Computed values

According to r²SCAN, a (001)-oriented Nb2GeN surface (Cmcm, #63) has a vacuum work function of 3.9 eV.
At the r²SCAN+U level, BaLa2NiO5 (Immm, #71) shows a bulk modulus K of 122 GPa.
According to r²SCAN, Si3AsH6 (P-3, #147) has a net spin moment of 0.0 μB per atom.
According to r²SCAN+rVV10, a (101)-oriented alpha-SnS surface has an E_surf of 0.3 J/m^2.
According to r²SCAN, Pd2CuAl (Fm-3m, #225) has a ρ of 9.28 g cm⁻³, an energy relative to the most stable decomposition products of 13 meV per atom, an E_coh of 4.55 eV per atom and a density of states at the Fermi level of 0.39 per eV per atom.
At the r²SCAN level, Na3RhAu2Sn3 (P-62m, #189) shows a net spin moment of 0.0 μB per atom.
At the GGA-PBEsol level, rhombohedral NaNbO3 (R3c, #161) shows a mean atomic volume of 12 Å^3/atom. When NaNbO3 (R3c) is measured, the volume is 11.93 Å³/atom (84 K, diffraction).
At the r²SCAN level, a (210)-oriented Zr3NbP8 surface (Pm, #6) shows an E_surf of 1.0 J/m^2.